DFT results

We ran LMBJ on Rb₂MnCl₄ (rubidium tetrachloromanganate(II)) [I4/mmm] and found that its magnetic moment is 0.00 Bohr magnetons per atom. We ran vdW-DF-cx on SnCu [P6/mmm] and found that its DOS within ~0.2 eV of E_F is 0.398 states/eV per atom and its ΔE (vs. P63/mmc phase) is 101.9 meV/atom. When ZnZrF₆ (zinc hexafluorozirconate) [R3̄] is calculated with GGA-PBEsol, the volume is 16.0 A^3/atom. When NbRu₃ [Pmm2] is calculated with LDA, the DOS within ~0.2 eV of E_F is 1.045 states/eV per atom and the mean carrier speed at the Fermi energy is 3.643 10⁵ m/s. When CrMoPt8 [P4/m] is calculated with r²SCAN, the ρ_calc is 18.79 g/cc, the mean NN distance is 2.750 Å, the cell length a is 6.216 Å, the c-axis length is 3.908 Å and the mean distance between the platinum site and the 12 closest atoms is 2.777 Å. We ran MS-B86bl on alpha-tellurium dioxide [P4₁2₁2] and found that its calculated electronic band gap is 2.94 eV. In experiments on it, the band gap is 3.58 eV (powder, 295 K, diffuse reflectance). When Au2CuPSe4 [I-4] is calculated with GGA-PBEsol, the E_f is 0.02 eV/atom. We ran BEEF-vdW on Ni₂CuGa [I4̄m2] (at the lattice parameters of Ni₂CuAl) and found that its magnetic moment is 0.00 Bohr magnetons per atom. We ran PBEsol+DMFT on Hf₂TiTe₆ [P3̄m1] (biaxially strained by -1% in the (0001) plane) and found that its largest long-lived d-shell local moment in the paramagnetic state is 0.118 Bohr magnetons, its maximum equal-time d-shell moment is 1.529 Bohr magnetons and its quasiparticle mass enhancement 1/Z is 1.084. We ran HISS on Cd₃HgZn₂Te₆ [Cm] and found that its calculated electronic band gap is 1.67 eV. When NbRuMo4 [P3m1] is calculated with GGA-PBEsol (remark: without LO-TO splitting), the highest Γ-point phonon frequency is 240 cm-1. When MgCu₂SnOSe₃ [Cm] is calculated with MACE-MPA-0 (machine-learned potential), the softest optical mode frequency at q = 0 (negative if unstable) is 51.52 cm-1. When 2H beta-gallium selenide (biaxially strained by +2% in the (101̄0) plane) is calculated with r2SCAN+D3(BJ), the E_strain is 4.048 meV/atom and the mean biaxial stress (tension positive) is 1.251 GPa. When Ru₂NiAl₃ [P3̄m1] (biaxially strained by +1.5% in the (0001) plane) is calculated with GGA-PBEsol (remark: without LO-TO splitting), the highest Γ-point phonon frequency is 369 cm-1. When SrMgAg2Zn2 [P-3m1] is calculated with r2SCAN+SOC, the DOS within ~0.2 eV of E_F is 0.403 states/eV per atom. When YAgOS [R-3m] (on the lattice of YAgOSe) is calculated with evGW0@r2SCAN, the calculated electronic band gap is 1.88 eV. When Rb₂TeCl₄I₂ [I4/mmm] (pressure: 4.5 GPa) is calculated with r²SCAN, the volume is 29.6 A^3/atom. We ran vdW-DF-cx on L12 Fe₃Ga (+4.5% [001]/[110] shear strain) and found that its magnetic moment is 1.71 Bohr magnetons per atom. When In₂Ga₄P₃As₃ [P3m1] is calculated with GGA-PBEsol, the softest optical mode frequency at q = 0 (negative if unstable) is 35.06 cm-1, the κ_l,avg (300 K) is 17.11 W/m·K, the κ_L (⊥ c, 300 K) is 19.63 W/m·K and the average lattice thermal conductivity of the isotopically pure crystal at 300 K is 17.35 W/m·K. We ran GGA-PBEsol on Mg₅AsP₇ [Cm] (remark: doubtful) and found that its average high-frequency dielectric constant is 13.60 and its isotropically averaged refractive index n(λ → ∞) is 3.688. We ran HSE on Ba4Mg2PtAuSn4 [Imm2] and found that its E_f is -0.65 eV/atom. When Mg₂Hg₄SeS₅ [Cm] is calculated with GW (G₀W₀@r2SCAN), the calculated electronic band gap is 1.59 eV. When LaNi₂Si [R3̄m] is calculated with GGA-PBEsol, the electron-phonon resistivity at 300 K is 18.3 μΩ-cm. We ran LDA on L12 HfPt3 [Pm-3m] (remark: without LO-TO splitting) and found that its highest Γ-point phonon frequency is 173 cm-1.